| crystal | symmetry | system | functional | remark | average volume per atom [A^3/atom] | measured |
|---|---|---|---|---|---|---|
| monoclinic TaVO5 | P2_1/m, monoclinic | +3.6% (001) biaxial strain | PBE+D3(BJ) | - | 12.6 | unstrained TaVO5 (Pnma): volume 16.19 Å³/atom (diffraction) |
| rhombohedral Ti2Mo2C3 | R3m, rhombohedral | - | PET-OMat-S (machine-learned potential) | - | 11.4 | - |
| CuCrTiSe4 | Ima2 | - | MACE-MPA-0 (machine-learned potential) | doubtful | 20.7 | - |
| rhombohedral PbTiS3 | R3m, rhombohedral | under uniaxial strain of +2% in the [11-20] direction | LDA | - | 20.6 | - |
| TeMoO6 | P4mm | - | PET-OMAD-S (machine-learned potential) | - | 14.3 | - |
| AlGaAs2 | Cm | - | GFN1-xTB (tight binding) | - | 22.8 | - |
| PdAu2In3 | Cmmm | -3% biaxial strain in the (100) plane | r²SCAN | - | 21.1 | - |
| anti-NiAs-type niobium(III) nitride | - | - | PET-OMat-S (machine-learned potential) | - | 10.9 | volume 10.55 Å³/atom (diffraction) |
| rhombohedral MoSeTe | R3m, rhombohedral | - | PBE+D3(BJ) | - | 21.8 | - |
| orthorhombic FeCo3 | Cmmm, orthorhombic | - | BLYP | - | 11.6 | - |
| tetragonal KLaTi2O6 | P4/mmm, tetragonal | Amm2 starting geometry | MACE-MPA-0 (machine-learned potential) | - | 12.2 | - |
| monoclinic PtNi4Zn5 | C2/m, monoclinic | - | PBE | - | 12.7 | - |
| orthorhombic AuAg2Br3 | Cmcm, orthorhombic | - | vdW-DF-C09 | - | 23.7 | - |
| KLaBiTaO6 | P4mm | - | PBE | doubtful | 16.6 | - |
| cubic Cd3HgTe4 | P-43m, cubic | under an applied pressure of 2 GPa | PBEsol | - | 32.9 | - |
| monoclinic Sc5In2N7 | C2/m, monoclinic | - | PBE | - | 12.0 | - |